Simulation summary

NbWMo<sub>2</sub>S<sub>8</sub> (Pmm2), Br incorporated on the S sublattice (Br<sub>S</sub>) (next to 1 Mo and 2 Nb), 1 in 16 | r²SCAN+rVV10 (remark: doubtful: it includes the strain energy of another functional's geometry) | substitution energy E<sub>sub</sub>: -0.2 eV
SnBiSbTe<sub>4</sub> (R3m), neutral Te self-interstitial (Te<sub>i</sub>), 28-atom cell | rev-vdW-DF2 | largest host-atom relaxation distance: 1.571 angstrom
1T-titanium(IV) selenide (P-3m1), sheet, 2 layers | rev-vdW-DF2 | work function Φ: 5.5 eV
TiGeSi<sub>2</sub>N<sub>4</sub>O<sub>2</sub> (P1) | DFT-r2SCAN | theoretical bandgap energy: 3.1 eV
Mg<sub>2</sub>SnSiN<sub>4</sub> (I-4), Cu incorporated on the Mg sublattice (Cu<sub>Mg</sub>) (site 1 of 2), 1 in 8 | SevenNet-0+D3(BJ) (machine-learned potential) | substitution energy E<sub>sub</sub>: 3.5 eV
BaSrF<sub>2</sub>I<sub>2</sub> (P2<sub>1</sub>/m), S incorporated on the F sublattice (S<sub>F</sub>) (next to 1 Ba, 2 F and 2 Sr), 1 in 8 | DFT-PBE | net μ<sub>spin</sub> per cell: 1 μB | largest local spin magnetic moment μ<sub>spin</sub>: 0.346 μB
Lu2CoAl8 (Cmmm), Nb substituting for Lu, 1 in 6 | SevenNet-l3i5 (machine-learned potential) | substitution energy E<sub>sub</sub>: 0.5 eV
AuTe2I (Pmma, orthorhombic) | optB88-vdW | cell volume per atom: 31 A^3/atom [experiment: volume = 30.24 Å³/atom (diffraction)]
ZrNbO<sub>4</sub> (P-4m2), neutral Nb vacancy (V<sub>Nb</sub>), 24-atom cell, from the pure elements | AM05 (remark: doubtful: it includes the strain energy of another functional's geometry) | defect formation energy: 3.3 eV
Ga<sub>3</sub>NP<sub>2</sub> (P3m1) | DFT-PBEsol | lattice parameter along the a axis: 3.639 angstrom | cell length c: 8.941 angstrom
Zr<sub>2</sub>S<sub>2</sub>TeSe, sheet | DFT-PBEsol | electron affinity (EA): 5.2 eV
WMoS<sub>3</sub>Te (P3m1), Sb incorporated on the W sublattice (Sb<sub>W</sub>), 1 in 4 | rev-vdW-DF2 | substitution energy E<sub>sub</sub>: 4.4 eV